{"compound": "La3CuGe3", "space_group": "Imm2", "system": "-3% (001) biaxial strain, out-of-plane dimension fixed", "method": "MACE-MPA-0 (machine-learned potential)", "remark": "without LO-TO splitting", "maximum zone-center phonon frequency (no LO-TO splitting) [1/cm]": 228}
{"compound": "Ba2NI", "space_group": "R-3m", "method": "DFT (r2SCAN)", "remark": "without LO-TO splitting", "maximum zone-center phonon frequency (no LO-TO splitting) [1/cm]": 333}
{"compound": "NaBrF2", "space_group": "P63/mmc", "method": "PBE0-1/3+SOC", "remark": "without LO-TO splitting", "maximum zone-center phonon frequency (no LO-TO splitting) [1/cm]": 538}
{"compound": "Ba2TaO4", "space_group": "I4/mmm", "system": "at 2 GPa", "method": "hybrid DFT (HSE06)", "remark": "without LO-TO splitting", "maximum zone-center phonon frequency (no LO-TO splitting) [1/cm]": 557}
{"compound": "FeAu5", "space_group": "Cmmm", "system": "on the lattice of PdAu5", "method": "DFT (PBEsol)", "remark": "without LO-TO splitting", "maximum zone-center phonon frequency (no LO-TO splitting) [1/cm]": 163}
{"compound": "BaSnHgO2Cl2", "space_group": "Cm", "method": "DFT (PBEsol)", "remark": "without LO-TO splitting", "maximum zone-center phonon frequency (no LO-TO splitting) [1/cm]": 557}
{"compound": "Ti4GaSn", "space_group": "P-6m2", "method": "HSE12s", "remark": "without LO-TO splitting", "maximum zone-center phonon frequency (no LO-TO splitting) [1/cm]": 321}
{"compound": "rhombohedral perovskite potassium niobate", "method": "PET-OMAD-S+D3(BJ) (machine-learned potential)", "remark": "without LO-TO splitting", "maximum zone-center phonon frequency (no LO-TO splitting) [1/cm]": 550, "experimental value": "highest zone-centre phonon = 600 cm⁻¹ (A1(TO) frequency)"}
{"compound": "ordered Hg0.25Mg0.75Te", "space_group": "Amm2", "method": "hybrid DFT (HSE06)", "remark": "without LO-TO splitting", "maximum zone-center phonon frequency (no LO-TO splitting) [1/cm]": 278}
{"compound": "MgZrZn", "space_group": "P4/nmm", "method": "HSE12s", "remark": "without LO-TO splitting", "maximum zone-center phonon frequency (no LO-TO splitting) [1/cm]": 232}
{"compound": "MgLaNi2Ga2", "space_group": "P-3m1", "method": "DFT (PBEsol)", "remark": "without LO-TO splitting", "maximum zone-center phonon frequency (no LO-TO splitting) [1/cm]": 306}
{"compound": "ScNbO4", "space_group": "C2/m", "method": "MACE-MPA-0 (machine-learned potential)", "remark": "without LO-TO splitting", "maximum zone-center phonon frequency (no LO-TO splitting) [1/cm]": 838}
{"compound": "Cu2CdHfSe2Te2", "space_group": "Fmm2", "system": "+1% (001) biaxial strain, out-of-plane dimension fixed", "method": "DFT (PBEsol)", "remark": "without LO-TO splitting", "maximum zone-center phonon frequency (no LO-TO splitting) [1/cm]": 224}
{"compound": "Nb2Co", "space_group": "I4/mcm", "system": "(110)-plane biaxial strain: +1.5%", "method": "PET-OMAD-S (machine-learned potential)", "remark": "without LO-TO splitting", "maximum zone-center phonon frequency (no LO-TO splitting) [1/cm]": 264}
{"compound": "LiAgAl2", "space_group": "P4/mmm", "method": "DFT (PBEsol)", "remark": "without LO-TO splitting", "maximum zone-center phonon frequency (no LO-TO splitting) [1/cm]": 400}
{"compound": "Ge7C", "space_group": "Amm2", "system": "(001)-plane biaxial strain: +1.6%", "method": "DFT (PBEsol)", "remark": "without LO-TO splitting", "maximum zone-center phonon frequency (no LO-TO splitting) [1/cm]": 514}
{"compound": "MnPt7", "space_group": "Fm-3m", "method": "DFT (r2SCAN)", "remark": "not the ground state; without LO-TO splitting", "maximum zone-center phonon frequency (no LO-TO splitting) [1/cm]": 202}
{"compound": "chalcopyrite zinc germanium arsenide", "system": "-1% uniaxial strain parallel to [100]", "method": "SevenNet-0 (machine-learned potential)", "remark": "without LO-TO splitting", "maximum zone-center phonon frequency (no LO-TO splitting) [1/cm]": 227, "experimental value": "unstrained ZnGeAs2 (I-42d): highest zone-centre phonon = 276 cm⁻¹ (room-temperature micro-Raman)"}
{"compound": "HfZn3", "space_group": "Pm-3m", "method": "PET-OMat-S (machine-learned potential)", "remark": "without LO-TO splitting", "maximum zone-center phonon frequency (no LO-TO splitting) [1/cm]": 183}
{"compound": "HfPtSi", "space_group": "Pnma", "method": "DFT (PBEsol)", "remark": "without LO-TO splitting", "maximum zone-center phonon frequency (no LO-TO splitting) [1/cm]": 400}
{"compound": "RbHS", "space_group": "Cmcm", "system": "-2% biaxial strain in the (001) plane", "method": "r2SCAN+D3(BJ)", "remark": "without LO-TO splitting", "maximum zone-center phonon frequency (no LO-TO splitting) [1/cm]": 2631}
{"compound": "Ta6O", "space_group": "C2/m", "method": "DFT (PBEsol)", "remark": "without LO-TO splitting", "maximum zone-center phonon frequency (no LO-TO splitting) [1/cm]": 653}
{"compound": "MgCu2SiO3Se", "space_group": "Cm", "method": "DFT (PBEsol)", "remark": "without LO-TO splitting", "maximum zone-center phonon frequency (no LO-TO splitting) [1/cm]": 895}
{"compound": "MgSn5", "space_group": "P-62m", "system": "under uniaxial strain of +2.25% in the [0001] direction, other dimensions fixed", "method": "PET-MAD-S 1.6 (machine-learned potential)", "remark": "without LO-TO splitting", "maximum zone-center phonon frequency (no LO-TO splitting) [1/cm]": 141}
{"compound": "CsIrS2", "space_group": "R3m", "method": "PET-OMat-S (machine-learned potential)", "remark": "without LO-TO splitting", "maximum zone-center phonon frequency (no LO-TO splitting) [1/cm]": 323}
{"compound": "HgGa4P4Se", "space_group": "R3m", "method": "DFT (PBEsol)", "remark": "without LO-TO splitting", "maximum zone-center phonon frequency (no LO-TO splitting) [1/cm]": 369}
{"compound": "HfNb2Mn3", "space_group": "P4/mmm", "method": "PET-OMat-S (machine-learned potential)", "remark": "without LO-TO splitting", "maximum zone-center phonon frequency (no LO-TO splitting) [1/cm]": 285}
{"compound": "Ti3MoRh2", "space_group": "P4/mmm", "method": "DFT (PBEsol)", "remark": "without LO-TO splitting", "maximum zone-center phonon frequency (no LO-TO splitting) [1/cm]": 306}
{"compound": "Al3B2As5", "space_group": "Imm2", "method": "hybrid DFT (HSE06)", "remark": "without LO-TO splitting", "maximum zone-center phonon frequency (no LO-TO splitting) [1/cm]": 618}
{"compound": "Ni6Zn2N", "space_group": "Fm-3m", "method": "PET-OMat-S (machine-learned potential)", "remark": "without LO-TO splitting", "maximum zone-center phonon frequency (no LO-TO splitting) [1/cm]": 601}
{"compound": "In3BP4", "space_group": "P-4m2", "method": "PET-OMAD-S (machine-learned potential)", "remark": "without LO-TO splitting", "maximum zone-center phonon frequency (no LO-TO splitting) [1/cm]": 572}
{"compound": "Nb2ZnC", "space_group": "P63/mmc", "method": "DFT (r2SCAN)", "remark": "without LO-TO splitting", "maximum zone-center phonon frequency (no LO-TO splitting) [1/cm]": 648}